First-principles data

Task: estimate the LAK result for TiTaMo4 [P2/m] (+1.5% biaxial strain in the (001) plane, other dimensions held).
Answer: calculated band gap 0.0 eV

Q: What does GGA-PBE give for 2H-ZnS ([11-20], [1-100] shear strain component = +3.6%) (remark: without LO-TO splitting)?
A: The highest-frequency Γ mode without LO–TO splitting is 322 cm⁻¹.
In the lab, unstrained ZnS (F-43m) shows a highest zone-centre phonon of 277.5 cm⁻¹ (16 K, Raman scattering).

Task: estimate the PET-MAD-S 1.6+D3(BJ) (machine-learned potential) result for Ba2SnPbO6 [Fm-3m] (+2% biaxial strain in the (001) plane) (remark: without LO-TO splitting).
Answer: highest-frequency Γ mode without LO–TO splitting 704 cm⁻¹

Q: What does r²SCAN give for Ru$_{3}$Si$_{2}$ [P-6m2]?
A: The formation enthalpy is -0.1 eV per atom.

Q: What does PET-OMAD-S (machine-learned potential) give for Mg$_{3}$SeTe$_{2}$ [P3m1]?
A: The formation enthalpy is -0.9 eV per atom.

Task: estimate the LDA result for Al2SbCl [P-6m2].
Answer: calculated band gap 0.0 eV

Task: estimate the r²SCAN result for Li$_{3}$Co$_{2}$NiO$_{6}$ [C2/m] (+1.6% biaxial (001) strain at constant perpendicular cell length).
Answer: net spin moment 0.1 μ_B/atom

Task: estimate the GGA-PBE result for orthorhombic NbHfO4 [Cmmm, No. 65].
Answer: formation enthalpy -3.0 eV per atom